Calculated properties

Crystal, Symmetry, System, observed, Theory, Remark, Result
FrNa2AsS4, I-42m, -, -, r2SCAN, -, lattice constant a 7.238 Å; lattice constant c 8.912 Å; density 3.358 g/cm³; mean distance to the nearest neighbour 2.516 Å; shortest distance from Na to its first shell of neighbours 2.850 Å; longest distance from Na to its first shell of neighbours 2.850 Å
CF4 phase II, -, at 4 GPa, "CF4 (C2/c): a = 8.435, b = 4.32, c = 8.48 Å (diffraction, on the paper's own axes)", HSE06+D3, "doubtful: the pseudopotential, basis or grid may have caused an error", lattice constant a 7.955 Å; lattice constant b 3.929 Å; lattice constant c 7.643 Å; density 2.787 g/cm³; change in volume -21.86 %
wurtzite-derived Mg2SbN3, Cmc21, -2.4% uniaxial strain along [001], -, r2SCAN, -, lattice constant a 10.33 Å; lattice constant b 5.931 Å; lattice constant c 5.229 Å; density 4.405 g/cm³; mean distance to the nearest neighbour 2.005 Å; shortest distance from N to its first shell of neighbours 1.954 Å
Sr2InSi, C2, -, -, r2SCAN, -, lattice constant a 4.820 Å; lattice constant b 12.02 Å; lattice constant c 4.431 Å; density 4.117 g/cm³; mean distance to the nearest neighbour 3.071 Å; mean distance from In to its 2 nearest neighbours 2.753 Å
Ba3Sr4O7, Immm, -, -, r2SCAN, -, lattice constant a 3.763 Å; lattice constant b 5.337 Å; lattice constant c 26.47 Å; density 5.465 g/cm³; mean distance to the nearest neighbour 2.609 Å
TiCo2Al2, I4/mmm, -, -, r2SCAN, -, lattice constant a 2.836 Å; lattice constant c 16.61 Å; density 5.463 g/cm³; mean distance to the nearest neighbour 2.525 Å; mean distance from Ti to its 12 nearest neighbours 2.831 Å
InGa2BSb3P, Cm, -, -, r2SCAN, -, lattice constant a 13.88 Å; lattice constant b 4.115 Å; lattice constant c 7.193 Å; density 5.419 g/cm³; mean distance to the nearest neighbour 2.372 Å; β of the conventional cell 99.49 °
elpasolite Cs2KScCl6, -, -, a = 10.873 Å (elpasolite), r2SCAN, -, lattice constant a 10.92 Å; density 2.871 g/cm³; mean distance to the nearest neighbour 2.812 Å